compound  symmetry  functional  result  experimental value
SnV2O7  Pa-3  HSE06 hybrid DFT  highest vibration at Γ, without the longitudinal shift, in HSE06 1082 cm⁻¹; strength of the strongest infrared line in HSE06 8013 km/mol per formula unit; strength per volume of all the infrared lines in HSE06 81.03 km/mol per Å³; share of the strongest infrared line in the strength of all, in HSE06 59 %; frequency of the strongest infrared line in HSE06 903 cm⁻¹  -
LiTiO(PO4)  Pnma  HSE06 hybrid DFT  highest vibration at Γ, without the longitudinal shift, in HSE06 1163 cm⁻¹; scattering efficiency of the strongest Raman line above 50 cm⁻¹ in HSE06 564.8 10⁻⁹ per cm and steradian; scattering efficiency of all the Raman lines above 50 cm⁻¹, longitudinal ones aside, in HSE06 1152.8 10⁻⁹ per cm and steradian; share of the strongest Raman line in the spectrum's area, in HSE06 49 %; frequency of the strongest Raman line in HSE06 761 cm⁻¹  -
Ag2 Rb1 Sc3 Te6  No. 12  HSE06 hybrid DFT  highest vibration at Γ, without the longitudinal shift, in HSE06 245 cm⁻¹  -
orthorhombic LaTiO<sub>3</sub>  -  HSE06 hybrid DFT  highest vibration at Γ, without the longitudinal shift, in HSE06 685 cm⁻¹; scattering efficiency of the strongest Raman line above 50 cm⁻¹ in HSE06 764.1 10⁻⁹ per cm and steradian; scattering efficiency of all the Raman lines above 50 cm⁻¹, longitudinal ones aside, in HSE06 2822.2 10⁻⁹ per cm and steradian; share of the strongest Raman line in the spectrum's area, in HSE06 27 %  highest zone-centre phonon = 655 cm⁻¹ (300 K, polarized micro-Raman)
beta-NiC<sub>2</sub>O<sub>4</sub>  -  HSE06 hybrid DFT  highest vibration at Γ, without the longitudinal shift, in HSE06 1694 cm⁻¹; strength of the strongest infrared line in HSE06 2772 km/mol per formula unit; strength per volume of all the infrared lines in HSE06 60.33 km/mol per Å³; share of the strongest infrared line in the strength of all, in HSE06 65 %; frequency of the strongest infrared line in HSE06 1663 cm⁻¹  -
CuPt-ordered GaAlAs<sub>2</sub>  -  HSE06 hybrid DFT  highest vibration at Γ, without the longitudinal shift, in HSE06 367 cm⁻¹; strength of the strongest infrared line in HSE06 472 km/mol per formula unit; strength per volume of all the infrared lines in HSE06 11.65 km/mol per Å³; share of the strongest infrared line in the strength of all, in HSE06 44 %; frequency of the strongest infrared line in HSE06 362 cm⁻¹  -
Cr2 O6 Te1  No. 136  HSE06 hybrid DFT  highest vibration at Γ, without the longitudinal shift, in HSE06 811 cm⁻¹; strength of the strongest infrared line in HSE06 2552 km/mol per formula unit; strength per volume of all the infrared lines in HSE06 80.10 km/mol per Å³; share of the strongest infrared line in the strength of all, in HSE06 34 %  -
MnSc2Se4  Fd-3m  HSE06 hybrid DFT  highest vibration at Γ, without the longitudinal shift, in HSE06 302 cm⁻¹; strength of the strongest infrared line in HSE06 1552 km/mol per formula unit; strength per volume of all the infrared lines in HSE06 16.76 km/mol per Å³; share of the strongest infrared line in the strength of all, in HSE06 53 %; frequency of the strongest infrared line in HSE06 206 cm⁻¹  -